* BaFe<sub>2</sub>P<sub>2</sub>O<sub>8</sub> [P-1], uniaxially strained by +0.8% along [010]: PBE magnetic moment per atom 0.62 μB per atom
* BO<sub>2</sub>N, 2D slab, in-plane uniaxial ε = +1%, ⊥ shortest lattice translation: rev-vdW-DF2 (remark: doubtful) electron affinity χ 7.39 eV
* WC-type molybdenum mononitride [P-6m2], uniaxially strained by +2% along [1-100]: PBE DOS within ~0.2 eV of E<sub>F</sub> 0.569 states/eV per atom, average v<sub>F</sub> 5.998 10⁵ m/s, E(ε) − E(0) 6.260 meV atom⁻¹, uniaxial normal stress (compression negative) 9.868 GPa
* HfTa<sub>2</sub>Nb<sub>4</sub>N<sub>7</sub> [C2/m]: SevenNet-0 (machine-learned potential) formation energy -1.14 eV/atom
* LaBiFe2O6 [R32], at 2.5 GPa: PBEsol DOS within ~0.2 eV of E<sub>F</sub> 0.567 states/eV per atom, DOS spin polarization near E<sub>F</sub> -62.48 %, largest atomic spin magnetic moment 2.578 μ_B
* LuInGa2O6 [P-3m1], on the lattice of ScInGa2O6: HSE06 calculated minimum vertical band gap 4.132 eV
* ordered Ge<sub>0.9</sub>Si<sub>0.1</sub> [I-4m2]: LDA lattice parameter along the a axis 3.967 angstrom, cell length c 27.88 angstrom, mass density 5.160 g/cm^3, mean nearest-neighbour distance 2.421 angstrom, min. Si–1NN distance 2.398 angstrom, longest Si bond length in the first coordination shell 2.398 angstrom
* TiVSiGe [Pmm2], biaxially strained by +3.6% in the (001) plane, cell otherwise fixed: PBE DOS within ~0.2 eV of E<sub>F</sub> 0.685 states/eV per atom, E(ε) − E(0) 39.52 meV atom⁻¹, half-trace of the in-plane stress tensor (compression negative) 11.07 GPa
* hcp Mg [P63/mmc]: r2SCAN+rVV10 volume per atom 22.3 Å^3/atom [experiment: volume = 23.24 Å³/atom (diffraction)]
* Zr2SeTe3 [P-3m1], P-3m1 order with 20% unlike pairs: LDA DOS within ~0.4 eV of E<sub>F</sub> 0.481 states/eV per atom
* ScFe<sub>4</sub>Ag<sub>2</sub>In<sub>2</sub> [P6<sub>3</sub>/mmc]: PBE volume per atom 17.5 Å^3/atom
* gallium selenide [Fm-3m]: PET-MAD-S 1.6 (machine-learned potential) (remark: doubtful: it includes the strain energy of another functional's geometry) relative total energy (P63mc phase taken as zero) 300.1 meV atom⁻¹
* In<sub>3</sub>Al<sub>3</sub>P<sub>4</sub>As<sub>2</sub> [Cm]: PBEsol hole effective mass (harmonic mean over directions) 0.184 m_0
* RuCo<sub>3</sub>Ni [R3m]: r2SCAN+rVV10 DOS within ~0.2 eV of E<sub>F</sub> 0.996 states/eV per atom, DOS spin polarization near E<sub>F</sub> -30.44 %, largest atomic spin magnetic moment 1.944 μ_B
* rhombohedral TmNi6Te6Se2 [R-3]: PBE lattice parameter along the a axis 9.711 angstrom, cell length c 11.53 angstrom
* InGa<sub>2</sub>AsBi<sub>2</sub> [Cm]: r2SCAN average distance from the Ga site to its 4 nearest neighbors 2.661 angstrom
* AlBN<sub>2</sub> [Pmmn], P = 6 GPa: r2SCAN calculated bandgap 3.79 eV
* MoWCo4 [P-6m2]: PET-OMat-S (machine-learned potential) Voigt–Reuss–Hill shear modulus 106.8 GPa, Hill-averaged Young's modulus 274.3 GPa, elastic modulus C<sub>11</sub> 373.4 GPa, elastic modulus C<sub>12</sub> 130.4 GPa, elastic modulus C<sub>13</sub> 137.3 GPa, elastic modulus C<sub>33</sub> 351.1 GPa
* zinc sulfate [F-43m]: GW (G₀W₀@PBEsol) calculated minimum vertical band gap 7.979 eV
* Nb5C2N3 [R-3m]: PBE volume per atom 11.0 Å^3/atom
* Ga3AlPBi3 [Cm]: WC DOS within ~0.2 eV of E<sub>F</sub> 0.081 states/eV per atom
* MgScSe<sub>2</sub>I [I-4m2], P = 1.5 GPa: r2SCAN volume per atom 28.7 Å^3/atom
* magnesium tin nitride [P3m1], (0001)-plane biaxial strain: -2%: WC (remark: without LO-TO splitting) ω<sub>max</sub>(Γ) 661 cm-1
* Cs<sub>2</sub>Cd<sub>2</sub>I<sub>3</sub>Br<sub>3</sub> [R-3m]: PBEsol lowest Γ-point phonon frequency excluding acoustic modes (imaginary reported as negative) -26.98 cm-1
* hexagonal delafossite copper scandium oxide: PBEsol lattice parameter along the a axis 3.201 angstrom, cell length c 11.30 angstrom, mass density 4.653 g/cm^3, mean nearest-neighbour distance 1.889 angstrom, min. Sc–1NN distance 2.106 angstrom, longest Sc bond length in the first coordination shell 2.106 angstrom [experiment: a = 3.216, c = 11.408 Å (50 K, diffraction)]
* GaBP<sub>2</sub> [P-4m2]: HSE06 calculated bandgap 1.19 eV
* tungsten disulfide, 2D slab, +3% in-plane biaxial strain: PBEsol E(ε) − E(0) 25.02 meV atom⁻¹, average in-plane stress σ<sub>2D</sub> (+ tensile, − compressive) 4.101 N/m
* MgCdZn<sub>2</sub>O<sub>4</sub> [Pm]: PBEsol conduction-band effective mass 0.16 m_0
* PrIrCoP<sub>2</sub> [P3<sub>2</sub>21]: PBE formation energy -0.96 eV/atom
* ordered CdSe<sub>0.5</sub>Te<sub>0.5</sub> [R-3m], uniaxially strained by +1.2% along [0001]: PET-OMAD-S (machine-learned potential) E(ε) − E(0) 0.602 meV atom⁻¹, uniaxial normal stress (compression negative) 0.665 GPa
* YScO3 [P63/mmc], +1.6% uniaxial strain along [1-100]: PBE calculated minimum vertical band gap 3.209 eV
* PbHf<sub>2</sub>SiO<sub>8</sub> [Pm]: r2SCAN hole effective mass (harmonic mean over directions) 2.076 m_0